Calculated properties

crystal, space group, case, functional, remark, result, measured
VCl2, C2/m, -3% biaxial strain in the (001) plane, PBE+D3(BJ), -, net magnetic moment μ 0.00 μ_B/atom, -
barium yttrium tantalate, "P4/mmm, No. 123", -1% strain applied along the [110] axis, DFT (PBEsol), -, "strain energy per atom 1.432 meV per atom; σ (uniaxial, tension positive) -2.846 GPa", -
ZrVN2, "P4/mmm, No. 123", +2.25% strain applied along the [110] axis, CHGNet 0.3.0 (machine-learned potential), -, average volume per atom 10.8 Å³/atom, -
In4Te2SeS, -, "atomically thin sheet, uniaxially strained by +0.75% along a shortest lattice vector", HSE06@PBE, doubtful, VBM depth below vacuum 5.68 eV, -
SrCaVMnO6, Pmmm, -, DFT (PBEsol), doubtful, formation enthalpy -2.64 eV atom⁻¹, -
beta-caesium lead iodide, -, -, DFT (PBE), doubtful: it includes the strain energy of another functional's geometry, formation enthalpy -1.15 eV atom⁻¹, CsPbI3 (Pnma): formation enthalpy = -1.117 eV/atom (solution calorimetry in DMSO)
AgTlSe2, "I-42d, No. 122", -, PET-OMat-S (machine-learned potential), -, B0 40 GPa, -
Ba2ScTaO6, "Pmm2, No. 25", -3% isotropic strain within the (010) plane, MACE-MPA-0 (machine-learned potential), -, strain energy per atom 25.84 meV per atom; mean in-plane stress σ∥ (positive = tensile) -10.45 GPa, -
TlCaF3, Pm-3m, -, DFT (r2SCAN), without LO-TO splitting, highest phonon wavenumber at q = 0 (without LO–TO splitting) 440 cm-1, -
NaVO2, "C2/m, No. 12", +1.6% isotropic strain within the (100) plane, PET-OMat-S (machine-learned potential), -, average volume per atom 11.3 Å³/atom, -
HfPt3Si4, Pm, +0.8% uniaxial strain along [100], PET-MAD-S 1.6 (machine-learned potential), -, average volume per atom 16.0 Å³/atom, -
Pb3S2Se, "P-3m1, No. 164", -, DFT (r2SCAN), -, calculated Eg 0.66 eV, -
SnGe, "Pmma, No. 51", +2.25% [100]/[010] shear strain, GFN1-xTB (tight binding), without LO-TO splitting, highest phonon wavenumber at q = 0 (without LO–TO splitting) 227 cm-1, -
RbAlO2, Fd-3m, -1.5% biaxial strain in the (110) plane, HSE06@PBE, -, calculated Eg 5.05 eV, -
Ge2SiC, "R3m, No. 160", -, MACE-MPA-0 (machine-learned potential), -, formation enthalpy 0.36 eV atom⁻¹, -
PbZnNCl, P3m1, -3% biaxial strain in the (0001) plane, rev-vdW-DF2, -, length of lattice vector a 3.479 Å; unit-cell edge length c 8.267 Å; volumetric mass density 6.171 g/cm3; mean nearest-neighbor separation 2.109 Å; shortest bond length from Cl to its first coordination sphere 2.424 Å; distance from chlorine to the furthest atom in its first coordination sphere 2.424 Å, -
Zn10SSe8Te, "Cm, No. 8", -, DFT (PBEsol), -, average electron effective mass 0.10 m₀, -
Al3NAsSb, P3m1, -, PET-OMat-S (machine-learned potential), -, formation enthalpy -0.21 eV atom⁻¹, -
Fe3PtNi4, "P4/mmm, No. 123", +1% strain applied along the [001] axis, DFT (PBEsol), -, "D(E) averaged from about 0.2 eV below to about 0.2 eV above EF 0.756 states/eV per atom; spin polarization near the Fermi level -53.84 %; largest local spin magnetic moment μ_spin 2.789 Bohr magnetons; strain energy per atom 0.592 meV per atom; σ (uniaxial, tension positive) 1.548 GPa", -
GeSiO4, "C2, No. 5", under an applied pressure of 3 GPa, vdW-DF-cx, -, calculated smallest valence-to-conduction band gap at the same k-point 4.400 eV, -
In3GaSe3S, "P3m1, No. 156", -, GW (G₀W₀@PBE), -, calculated Eg 1.12 eV, -
Mg5ZnO6, "P31m, No. 157", +3% isotropic strain within the (10-10) plane, HSE06@PBE, -, calculated smallest valence-to-conduction band gap at the same k-point 4.556 eV, -
calcium titanium oxide, "P4mm, No. 99", -, DFT (PBE), -, calculated smallest valence-to-conduction band gap at the same k-point 2.966 eV, "CaTiO3 (orthorhombic perovskite, Pnma): smallest direct gap = 3.5 eV (Gamma-Gamma, approximate)"
niobium monophosphide, "P63/mmc, No. 194", NiAs-type starting geometry, DFT (r2SCAN), -, D(E) averaged from about 0.2 eV below to about 0.2 eV above EF 0.398 states/eV per atom, -